Simulation summary

When Ta3VO10 (space group Pm) (+2% uniaxial strain along [100]) is calculated with GGA-PBE, the strain energy is 2.881 meV atom⁻¹ and the uniaxial tensile stress (negative in compression) is 3.370 GPa.

We ran DFT-LDA on ZnSe (space group Fm-3m) and found that its volume per atom is 17.7 Å3/atom. Measurements on ZnSe (F-43m) find a volume of 22.55 Å³/atom (diffraction).

We ran DFT-LDA on Ga4Al4NP7 (space group Cm) (+1.2% shear strain between [001] and [010]) and found that its calculated smallest direct gap is 0.213 eV.

When NiMgTe₂ (space group #115) is calculated with GGA-PBEsol, the formation energy per atom is -0.28 eV atom⁻¹.